Computed values

- Ba2SrPbO (P4/mmm), +3.6% biaxial strain in the (001) plane, other dimensions held: PBEsol mean biaxial stress (tension positive) 2.699 GPa
- Sr2ZnN2 (I4/mmm), +2% biaxial strain in the (001) plane: PBE V/N 20.0 A^3/atom [expt.: unstrained Sr2ZnN2 (I4/mmm): volume 19.24 Å³/atom (diffraction)]
- Ge8Si5Sn3 (Cm), ordering with Cm symmetry, 29% of pairs unlike: PBE mass density 4.518 g/cc, average nearest-neighbor distance 2.486 Å, unit-cell edge length a 13.62 Å, b-axis lattice constant 4.119 Å, length of lattice vector c 14.34 Å, lattice parameter β (conventional cell) 99.92 °
- CaClF (P63/mmc): HSE06@PBE theoretical minimum direct energy gap 7.166 eV
- InN2Sc (Pm): LDA (remark: doubtful: it includes the strain energy of another functional's geometry) formation energy -1.14 eV atom⁻¹
- AlB3As4 (Imm2): HSE03 theoretical E_g 0.00 eV
- Pd (Fm-3m): optB86b-vdW density of states within about 0.2 eV of the Fermi energy 2.157 states/eV per atom, average Fermi velocity 2.884 10⁵ m/s, isotropic shear modulus μ (Hill approximation) 48.37 GPa, Young's modulus (Voigt–Reuss–Hill average) 133.7 GPa, elastic tensor component C11 224.4 GPa, elastic tensor component C12 171.3 GPa [expt.: shear modulus 44.1 GPa (polycrystal, 293 K), Young's modulus 112 GPa, C11 227.1 GPa (fcc, 298 K), C12 176.04 GPa (fcc, single crystal, 300 K, adiabatic)]
- HfNb2CN2 (I4mm): PBE theoretical E_g 0.00 eV
- Pb2SSe (R-3m), started as R-3m: PBE V/N 28.4 A^3/atom
- ZnGeN2 (P-6m2): r²SCAN+rVV10 density of states within about 0.2 eV of the Fermi energy 0.327 states/eV per atom
- CoNi2Ru (Cc): PBE distance from cobalt to the closest atom in its first coordination shell 2.487 Å, longest center-to-vertex distance in the Co coordination polyhedron 2.614 Å
- macedonite (O3PbTi), (100) plane strained biaxially by -1.5%: PBEsol theoretical minimum direct energy gap 2.084 eV
- AuNa3O (Pm-3m): HSE06 theoretical minimum direct energy gap 1.778 eV
- Sr2MgWO6 (I4/m): PBE0@PBE theoretical minimum direct energy gap 5.620 eV [expt.: optical gap 3.6 eV (at room temperature, from the onset of optical absorption)]
- Mn3Fe2Ni5 (P4/mmm): PBEsol net magnetization 1.99 μB per atom
- BiFe2O6P (R3m), ferromagnetic: PBEsol net magnetization 0.60 μB per atom
- L10-ordered FePt, (001) plane strained biaxially by -0.5%: SevenNet-0 (machine-learned potential) V/N 14.0 A^3/atom [expt.: unstrained FePt (P4/mmm): volume 13.80 Å³/atom (diffraction)]
- InAl3O6 (Cm): PBE mean radius of the first coordination shell around the aluminum site 1.930 Å
- BCr2Hf4N (P-3m1): r2SCAN net magnetization 0.60 μB per atom
- Mg5S4Te (R3m): PBEsol V/N 24.4 A^3/atom
- lonsdaleite Ge, [1-100], [0001] shear strain component = +1.5%: r2SCAN (remark: doubtful: so small a gap may close between the k-points) theoretical E_g 0.09 eV
- Al2NiTi (Fm-3m): MACE-MPA-0 (machine-learned potential) lowest Γ-point phonon frequency excluding acoustic modes (imaginary reported as negative) 151.1 cm-1
- In2Al4NSb5 (P3m1), at 4.5 GPa: PBEsol unit-cell edge length a 4.133 Å, length of lattice vector c 20.76 Å, mass density 5.193 g/cc, average nearest-neighbor distance 2.463 Å, distance from aluminum to the closest atom in its first coordination shell 1.839 Å, longest center-to-vertex distance in the Al coordination polyhedron 2.620 Å
- Al3As2P (P3m1): PBEsol elastic tensor component C13 40.78 GPa, elastic tensor component C33 149.1 GPa, elastic tensor component C44 36.44 GPa
- AsCu3S4 (P-43m): PET-OMat-S (machine-learned potential) formation energy 0.02 eV atom⁻¹ [expt.: AsCu3S4 (enargite, Pmn21): formation enthalpy -179 kJ/mol, or -0.2319 eV/atom (298.15 K)]
- CuO (P42/mmc), (001) plane strained biaxially by +1.5%: vdW-DF-cx V/N 11.1 A^3/atom [expt.: unstrained CuO (C2/c): volume 9.85 Å³/atom (diffraction)]
- NbS2 (R-3m): rev-vdW-DF2 mass density 4.442 g/cc, average nearest-neighbor distance 2.478 Å, unit-cell edge length a 3.346 Å, length of lattice vector c 18.17 Å, mean distance d_avg of the 6 nearest atoms from the Nb site 2.478 Å [expt.: NbS2 (rhombohedral, R3m): density 4.4 g/cm³ (298 K)]
- S3Se4TeW4 (Cm): GFN1-xTB (tight binding) (remark: doubtful: it relaxed to a cell whose proportions differ from the given one's by over 8%) V/N 18.2 A^3/atom
- Pb2TiSnO6 (P4/mmm): MACE-MPA-0 (machine-learned potential) (remark: without LO-TO splitting) highest phonon wavenumber at q = 0 (without LO–TO splitting) 704 cm-1
- B2C2Cd3Pb3 (P-6m2): PW91 theoretical E_g 0.00 eV
- Au2CaSe4Zr (I-4m2): PBE formation energy -0.78 eV atom⁻¹
- AsCu6Pt (Fm-3m): PBE V/N 13.1 A^3/atom